DFT results

Re2AlB2 in Cmmm, neutral C interstitial, 25-atom cell, from the pure elements by DFT-PBEsol → formation energy 3.1 eV
MnP, (100) film, about 8 Å thick, with As for the outermost P by DFT-r2SCAN → net spin moment 1.2 Bohr magnetons per atom
NiTiCl6 in #146, two-dimensional (2D) nanosheet, number of layers: 2 by PBE+D3(BJ) (remark: doubtful) → average electron effective mass 6.67 mₑ
Ga4TeSeS2, two-dimensional (2D) nanosheet by HSE06@PBE → theoretical bandgap energy 2.2 eV
Ge2P2Te in P-3m1 by DFT-PBEsol → density of states within about 0.2 eV of the Fermi energy 0.410 states/eV per atom
WSiC2 in P3m1 by DFT-PBEsol → lattice parameter a 3.089 Å, unit cell dimension c 5.590 Å, theoretical density 8.481 g/cm3, mean NN distance 1.930 Å, shortest interatomic distance 1.876 Å
TiHfCN in #160 by DFT-PBE (remark: doubtful) → density of states within about 0.4 eV of the Fermi energy 0.233 states/eV per atom
tin(II) oxide, neutral tin vacancy (V_{Sn}) in a sheet, supercell size: 36 atoms, chemical potential limit: O-rich by DFT-PBEsol (remark: doubtful) → formation energy 0.6 eV
W2MoSi6 in C222, (001) surface, 19.8 Å film by vdW-DF-C09 → WF 4.2 eV
Zr2TaC2N in I4/mmm by DFT-r2SCAN → density of states within about 0.2 eV of the Fermi energy 0.269 states/eV per atom
GeSnSiN4 in #6 by HSE06@PBE → theoretical bandgap energy 3.1 eV
AgCrTe2 in #164 by DFT-PBEsol → density of states within about 0.2 eV of the Fermi energy 0.291 states/eV per atom, Fermi velocity averaged over the Fermi surface 4.225 10⁵ m/s, spin polarization near the Fermi level 60.87 %, maximum local spin moment 3.125 μ_B
Mo2WS3Te3, two-dimensional (2D) nanosheet by DFT-r2SCAN (remark: doubtful) → electron affinity (EA) 4.9 eV
L12 NbCo3(111) surface, 8.3 Å thick by DFT-PBE → WF 4.8 eV
ilmenite-type LiTaO3 in R-3, (11-20) surface, 10.5 Å film by AM05 → surface energy γ 1.1 J/m^2
orthorhombic platinum monosilicide by DFT-PBE → density of states within about 0.2 eV of the Fermi energy 0.222 states/eV per atom
Mg3H2Cl4, (100)-oriented slab, roughly 7 angstroms thick, using the ordered phase's crystallographic axes by DFT-PBE → ionisation energy 7.4 eV
GeSb2Se4, arsenic incorporated on the selenium sublattice (As_{Se}) (next to 3 Sb) in a sheet, with 25% arsenic and +2.4% equibiaxial strain in the sheet plane by rev-vdW-DF2 → lattice parameter a 4.083 Å, thickness between the outermost atoms 10.21 Å, average bond length at the dopant site (3 nearest neighbors) 2.753 Å, areal strain based on area per atom 0.000 %
ZrTiTaN3 in #156, tungsten incorporated on the tantalum sublattice (W_{Ta}), 1/4 substitution by DFT-PBEsol → density of states within about 0.4 eV of the Fermi energy 0.367 states/eV per atom
monoclinic hafnium(IV) oxide(010) surface, 5.2 Å thick by DFT-PBE → ionisation energy 3.9 eV
Ga2InP2As(010) surface in #44, 12.0 Å thick by DFT-r2SCAN → theoretical min. direct gap 1.385 eV
Ta6CN2 in #162, neutral carbon on the nitrogen site (C_{N}), 27-atom cell, chemical potentials of the pure elements by DFT-r2SCAN (remark: doubtful: it includes the strain energy of another functional's geometry) → formation energy 1.0 eV
SnSSe in C2/m, sheet, 3 layers by r2SCAN+D3(BJ) → mean NN distance 2.614 Å, thickness between the outermost atoms 15.46 Å, mean spacing of neighbouring layers 6.128 Å
MgCd2ZnSe4 in #160, arsenic incorporated on the selenium sublattice (As_{Se}) (next to 3 Cd and 1 Mg), 6.25% As substitution by DFT-PBEsol (remark: doubtful: the moment doesn't fit the electron count, so bands are partly filled on this k-mesh) → theoretical maximum bandgap in the neighbourhood of the Fermi energy 0.502 eV, theoretical electronic gap between occupied and empty levels 0.000 eV
Sn2S3Se in #44 by PBE+D3(BJ) → theoretical maximum bandgap in the neighbourhood of the Fermi energy 0.775 eV, theoretical electronic gap between occupied and empty levels 0.775 eV
CoAl5 in #10 by DFT-r2SCAN → density of states within about 0.2 eV of the Fermi energy 0.352 states/eV per atom
Ba2NaAgCu2O4 in #2 by DFT-PBE → average volume per atom 19 Å³/atom
Pd2Co3NiO6 in #12 by PET-OMat-S (machine-learned potential) → bulk elastic modulus 169 GPa
BaSr3F4I4, two-dimensional (2D) nanosheet by PBE+D3(BJ) (remark: doubtful) → ionisation energy 6.8 eV
Ga2TeSe in #187 by HSE06@PBE → theoretical maximum bandgap in the neighbourhood of the Fermi energy 0.682 eV, theoretical electronic gap between occupied and empty levels 0.682 eV [expt.: GaTe0.5Se0.5 (alloy, monoclinic, C2/m): band gap 1.8 eV (nanostructure, photoluminescence)]
Pb3C2Sn in C2221 by PET-OMat-S (machine-learned potential) → bulk elastic modulus 54 GPa
orthorhombic germanium(II) sulfide, two-dimensional (2D) nanosheet, number of layers: 2 by rev-vdW-DF2 → electron affinity (EA) 3.7 eV [expt.: GeS (Pnma): electron affinity 4.11 eV (photoemission ionisation energy minus band gap)]